Calculations on CaMgSe2 [R-3m] with PBEsol yield a C13 of 36.26 GPa, a C33 of 103.0 GPa, a C44 of 39.21 GPa, a Poisson's ratio (Voigt–Reuss–Hill average) of 0.244, a longitudinal wave velocity of the polycrystalline aggregate of 5.113 km s⁻¹ and a shear sound speed (polycrystalline) of 2.977 km s⁻¹.
With TASK, we obtain for Ga3AlAs2Bi2 [Cmm2] (remark: doubtful: the gap is so narrow that the bands may be crossed or inverted) a calculated direct gap E_g,dir of 0.020 eV.
With PBEsol, we obtain for CaTe [P63/mmc] a calculated energy gap of 1.81 eV. Experiment gives CaTe (Fm-3m) an optical gap of 4.1 eV.
Calculations on GaAlS2Se [Cm] ((100) in-plane biaxial strain of +1%) with PET-OMAD-S (machine-learned potential) yield a lowest optical phonon frequency at Γ (imaginary shown as negative) of 79.84 cm⁻¹.
With PBEsol, we obtain for VTiCN [P4/nmm] a B_0 of 305 GPa.
With SOGGA, we obtain for Na2CoSnO4 [P2/m] a magnetic moment per atom of 0.38 μ_B/atom.
With r2SCAN, we obtain for ordered Ba0.5Sr0.5Si2 [Immm] a crystallographic density D_x of 3.838 g/cm^3, an average nearest-neighbour interatomic distance of 2.716 Å, a lattice parameter a of 3.989 Å, a b lattice parameter of 7.446 Å, a cell parameter along the c axis of 9.824 Å and an average of the 4 shortest interatomic distances from the Si site of 2.629 Å.
Calculations on CuCrO2 [Cmcm] with DD-r²SCANH yield a magnetic moment per atom of 0.00 μ_B/atom.
With PET-OMat-S (machine-learned potential), we obtain for CrTiTaC3 [Imm2] a maximum zone-centre phonon frequency ω_max of the modelled cell of 764.4 cm⁻¹.
Calculations on 2H-InAs (-4.5% equibiaxial strain in (0001), other strain components zero) with HSE06 yield a calculated direct gap E_g,dir of 0.743 eV. In the lab, InAs (wurtzite, P63mc) shows a band gap of 0.44 eV (nanostructure, 300 K, polarized photocurrent spectroscopy).
Calculations on LiNa2BiCl6 [R3] with PBEsol (remark: without LO-TO splitting) yield an ω_max(Γ) of 252 cm⁻¹.
With AM05, we obtain for In4AlSb5 [R3m] an atomic volume of 33.8 Å³/atom.
With PBEsol, we obtain for Cu2HgSnS4 [I-42m] (+1.5% biaxial strain in the (001) plane) an atomic volume of 21.0 Å³/atom.
With r2SCAN, we obtain for sanmartinite (ZnWO4) (+2.4% [001] uniaxial strain) an atomic volume of 11.0 Å³/atom. When unstrained ZnWO4 (P2/c) is measured, the volume is 11.07 Å³/atom (293 K, diffraction).
With PET-OMat-S (machine-learned potential), we obtain for CdCrF6 [R-3] (remark: without LO-TO splitting) an ω_max(Γ) of 617 cm⁻¹.
Calculations on ordered AlAs0.5Sb0.5 [P3m1] (+1% equibiaxial strain in (0001), other strain components zero) with PBE0 yield a calculated energy gap of 1.48 eV.
With r2SCAN, we obtain for LaAu4 [I4/mmm] a DOS near E_F (about ±0.4 eV) of 0.341 states/eV per atom.
With PET-OMat-S (machine-learned potential), we obtain for Sc2ZrIn [Pmmm] a Hill-averaged shear modulus G_H of 29.76 GPa, an E_VRH of 77.42 GPa, a Poisson's ratio (Voigt–Reuss–Hill average) of 0.301, a longitudinal wave velocity of the polycrystalline aggregate of 4.439 km s⁻¹, a shear sound speed (polycrystalline) of 2.370 km s⁻¹ and a θ_D^el of 276.4 K.
With PBEsol, we obtain for Ti2MoAlN2 [Imm2] (at a pressure of 16 GPa) an atomic volume of 11.0 Å³/atom.
With TPSS, we obtain for YNiSb [P63/mmc] (remark: doubtful: the k-mesh, or the interpolation on it, may be too coarse) a DOS near E_F (about ±0.2 eV) of 0.405 states/eV per atom.
Calculations on TaNiSi [F-43m] ((001) in-plane biaxial strain of +2%) with r²SCAN+rVV10 yield an atomic volume of 15.1 Å³/atom.
With HSE12s, we obtain for RuN2 [Pnnm] (+4.5% [001] uniaxial strain) a DOS near E_F (about ±0.2 eV) of 0.179 states/eV per atom, an E_strained − E_unstrained of 21.59 meV per atom and a uniaxial normal stress (compression negative) of 17.57 GPa.
Calculations on wurtzite BP (+0.8% [0001] uniaxial strain) with r2SCAN yield a lowest optical phonon frequency at Γ (imaginary shown as negative) of 226.5 cm⁻¹, an average lattice thermal conductivity at 300 K of 393.9 W m-1 K-1, a phonon thermal conductivity perpendicular to the c-axis at 300 K of 422.2 W m-1 K-1, a c-axis lattice thermal conductivity at 300 K of 337.2 W m-1 K-1 and an average κ_L at 300 K (isotopically pure) of 428.9 W m-1 K-1. In the lab, unstrained BP (F-43m) shows a thermal conductivity of 490 W/(m K) (295 K, time-domain thermoreflectance) and a thermal conductivity of 350 W/(m K) (300 K).
Calculations on Y6Zn2AlIn3 [I4mm] with r2SCAN yield a crystallographic density D_x of 5.807 g/cm^3, an average nearest-neighbour interatomic distance of 3.146 Å, a lattice parameter a of 5.117 Å, a cell parameter along the c axis of 22.62 Å, a mean separation ⟨d⟩ between aluminum and its 8 closest neighbors of 3.198 Å and a mean separation ⟨d⟩ between indium and its 8 closest neighbors of 3.236 Å.
Calculations on Li2LaAlO4 [I-42m] with optB88-vdW (remark: without LO-TO splitting) yield an ω_max(Γ) of 665 cm⁻¹.
Calculations on MgYAl [P63/mmc] with r2SCAN yield a DOS near E_F (about ±0.2 eV) of 0.661 states/eV per atom.
Calculations on Y3C2 [R-3m] with HSE06+D3(BJ) yield a B_0 of 64 GPa.
Calculations on Nb2O5 [Ama2] with SevenNet-0 (machine-learned potential) yield a maximum zone-centre phonon frequency ω_max of the modelled cell of 1000 cm⁻¹.
With LDA, we obtain for PtIr2CuAl4 [P4mm] a DOS near E_F (about ±0.2 eV) of 0.300 states/eV per atom.
Calculations on CdIn5 [P4/mmm] with LDA yield a heat of formation of 0.01 eV per atom.
Calculations on Ag3Al5 [P2/m] with HSE06 yield a B_0 of 87 GPa.
With HISS, we obtain for LaAlSn [P-6m2] an atomic volume of 26.4 Å³/atom.